Simulation summary

Q: What does GGA-PBEsol give for Co2GeSi in Pmn21?
A: The net magnetic moment is 0.13 μB/atom.

Q: What does GGA-PBEsol give for InPS2 in #187?
A: The formation energy is 0.09 eV/atom.

Q: What does PET-MAD-S 1.6 (machine-learned potential) give for ordered Hf0.5Zr0.5N in #59?
A: The energy relative to the C2/m order is -2.228 meV/atom.

Task: estimate the TPSS result for intermetallic MoRu in #164 (remark: doubtful: it includes the strain energy of another functional's geometry).
Answer: formation energy 0.19 eV/atom

Task: estimate the GGA-PBEsol result for Ge3Si3N8 in C2.
Answer: theoretical smallest direct gap 3.014 eV

Task: estimate the r2SCAN meta-GGA result for Ga2Al2BP5 in R3m.
Answer: mean electron effective mass 0.22 m_e

Task: estimate the B3LYP result for the bismuth scandium aluminum oxide Bi2ScAlO6 in #187.
Answer: theoretical smallest direct gap 3.261 eV

Q: What does r2SCAN meta-GGA give for rutile-type silicon dioxide (remark: doubtful: it includes the strain energy of another functional's geometry)?
A: The formation energy is -2.92 eV/atom.
As measured, SiO2 (P42/mnm) has a formation enthalpy of -874.4 kJ/mol (stishovite, 298 K).

Q: What does DFT-LDA give for a two-dimensional (2D) nanosheet of ordered W0.5Mo0.5O2?
A: The ionization energy is 7.03 eV.

Task: estimate the PW91 result for intermetallic CoAgZn2 in #123 (biaxially strained by +1% in the (001) plane).
Answer: mean Fermi velocity 4.985 10⁵ m/s

Task: estimate the GGA-PBEsol result for ordered PbS0.5Se0.5 in #25.
Answer: volume 27.1 Å³/atom

Q: What does GGA-PBE give for the yttrium indium nitride Y3InN4 in #12?
A: The lowest optical phonon at the zone centre (negative if imaginary) is 91.11 cm⁻¹, the mean electronic relative permittivity is 9.248 and the long-wavelength refractive index (mean over directions) is 3.041.

Q: What does GGA-PBEsol give for SbGa2PAs2 in Imm2?
A: The lowest optical phonon at the zone centre (negative if imaginary) is 33.23 cm⁻¹.

Q: What does PET-OMAD-S (machine-learned potential) give for tetragonal cesium superoxide?
A: The lowest optical phonon at the zone centre (negative if imaginary) is 126.5 cm⁻¹.

Q: What does GGA-PBE give for the potassium scandium titanium oxide KScTi2O6 in #123 (remark: doubtful)?
A: The mean electron effective mass is 0.60 m_e.

Q: What does MACE-MPA-0 (machine-learned potential) give for the barium ruthenium tin oxide Ba2RuSnO6 in #123?
A: The volume is 14.1 Å³/atom.

Q: What does GGA-PBE give for GeSi3O8 in P2/m?
A: The bulk modulus is 251 GPa.

Q: What does GGA-PBE give for Ti2N2O in I4/mmm?
A: The elastic Debye temperature is 511.8 K.

Task: estimate the DFT-LDA result for MgZnO2 in R-3m (-2.4% biaxial strain in the (0001) plane).
Answer: theoretical smallest direct gap 3.007 eV
In experiments on MgZnO2 (alloy, P63mc), the band gap is 4.5 eV (film).

Task: estimate the GGA-PBE result for ordered In0.5Al0.5P in #160 (biaxially strained by +2% in the (0001) plane).
Answer: hole mass (harmonic mean over directions) 0.284 m_e, energy relative to the unstrained cell 8.553 meV/atom and mean in-plane stress, positive in tension 2.827 GPa

Task: estimate the PET-MAD-S 1.6 (machine-learned potential) result for gallium antimonide (GaSb).
Answer: shear modulus (Hill average) 28.52 GPa, Young's modulus (Hill average) 71.57 GPa, elastic constant C11 74.34 GPa, elastic constant C12 35.76 GPa, elastic constant C44 37.07 GPa and Poisson's ratio (Hill average) 0.255
In the lab, it shows a shear modulus of 35.4 GPa (zincblende, isotropic polycrystal average), a Young's modulus of 88 GPa (zincblende, isotropic polycrystal average), a C11 of 88 GPa, a C12 of 40.26 GPa (zincblende, 298 K), a C44 of 44.4 GPa and a Poisson's ratio of 0.248 (isotropic average of measured elastic constants).

Task: estimate the GGA-PBE result for intermetallic Tb2CoAl in #185.
Answer: formation energy -0.31 eV/atom

Q: What does HSE06@PBE give for the indium gallium arsenide InGa5As6 in #25?
A: The theoretical smallest direct gap is 0.958 eV.

Task: estimate the GGA-PBEsol result for Cd3Hg3S3TeSe2 in P31m.
Answer: lattice constant a 7.416 Å, lattice constant c 6.995 Å, density 6.583 g/cm³ and mean distance to the nearest neighbour 2.578 Å

Task: estimate the r2SCAN meta-GGA result for cubic Rb3Bi in #225 (uniaxial strain ∥ [110]: +0.8%).
Answer: volume 45.8 Å³/atom

Task: estimate the GGA-PBEsol result for the copper iron carbide CuFe7C2 in #123 (biaxially strained by -1.5% in the (001) plane) (remark: doubtful: it includes the strain energy of another functional's geometry).
Answer: energy relative to the unstrained cell 21.68 meV/atom

Q: What does GGA-PBEsol give for the cadmium mercury zinc telluride CdHgZnTe3 in #44 (biaxially strained by +1.5% in the (001) plane) (remark: doubtful: the gap is so narrow that the bands may be inverted)?
A: The mean electron effective mass is 0.03 m_e.

Task: estimate the DFT-LDA result for TlBiOSe in #12.
Answer: theoretical smallest direct gap 0.438 eV

Q: What does GGA-PBEsol give for the cesium gold sulfide Cs4Au6S5 in #157 (ε_biax = +4.5% in the (0001) plane, all other strains zero)?
A: The mean electron effective mass is 0.90 m_e.

Q: What does GGA-PBEsol give for intermetallic MoCo3 in #221?
A: The net magnetic moment is 0.13 μB/atom.

Task: estimate the GGA-PBEsol result for PbHgSSe in #160.
Answer: hole mass (harmonic mean over directions) 0.539 m_e

Q: What does r2SCAN+rVV10 give for the lead tin sulfide PbSn4S5 in #139 (lattice parameters set to PbSn4Se5 values)?
A: The theoretical smallest direct gap is 0.240 eV.